First-principles data

CaSn2O5 in Pbam, No. 55
functional: DFT (r2SCAN)
bulk modulus: 113 GPa

Sr3Sn5 in Cmcm, No. 63
functional: DFT (r2SCAN)
bulk modulus: 36 GPa

Ti2ReHg in Fm-3m
functional: r2SCAN+rVV10
bulk modulus: 186 GPa

TiTa5C4 in C2/m
functional: DFT (r2SCAN)
bulk modulus: 264 GPa

Mn3Ni7Ge2 in I4/mmm, No. 139
functional: DFT (r2SCAN)
bulk modulus: 170 GPa

BaB2S4 in Cc
functional: r2SCAN+rVV10
bulk modulus: 36 GPa

Y3Ru2Hg in P-3m1, No. 164
functional: r2SCAN+rVV10
bulk modulus: 106 GPa

Bi3AsS3 in R3m, No. 160
functional: r2SCAN+D4
bulk modulus: 40 GPa

Ta5W4 in I4/mmm, No. 139
functional: DFT (r2SCAN)
bulk modulus: 245 GPa

BiTeSe in C2/m
functional: DFT (r2SCAN)
bulk modulus: 18 GPa

BaRhPb in Pnma, No. 62
functional: r2SCAN+rVV10
bulk modulus: 61 GPa

NiPd2Sn4 in R-3m
functional: DFT (r2SCAN)
bulk modulus: 106 GPa

LaTi2O5 in Pmmn, No. 59
functional: DFT (r2SCAN)
bulk modulus: 77 GPa

3R-CaGe2
functional: DFT (r2SCAN)
bulk modulus: 57 GPa

Ba2Ti6O13 in C2/m
functional: DFT (r2SCAN)
bulk modulus: 142 GPa

ZnPtO3 in R-3, No. 148
functional: r2SCAN+rVV10
bulk modulus: 190 GPa

CdSb-type ZnSb
functional: DFT (r2SCAN)
bulk modulus: 55 GPa
observed: bulk modulus = 54.8 GPa (roughly, at 300 K, from ultrasonic elastic constants)

Ca3MgTe4 in Cmmm, No. 65
functional: DFT (r2SCAN)
bulk modulus: 42 GPa

CeRh4Zn3 in R-3m
functional: DFT (r2SCAN)
bulk modulus: 165 GPa

K3Pt4Cd4 in I-43m, No. 217
functional: DFT (r2SCAN)
bulk modulus: 59 GPa

HfNb2C2 in R-3m, No. 166
functional: DFT (r2SCAN)
bulk modulus: 235 GPa

LaSnF7 in P21/c
functional: DFT (r2SCAN)
bulk modulus: 39 GPa

Mn3Cr3O8 in C2/m
functional: r2SCAN+U
bulk modulus: 180 GPa

SrHfO3 in Pnma
functional: r2SCAN+rVV10
bulk modulus: 171 GPa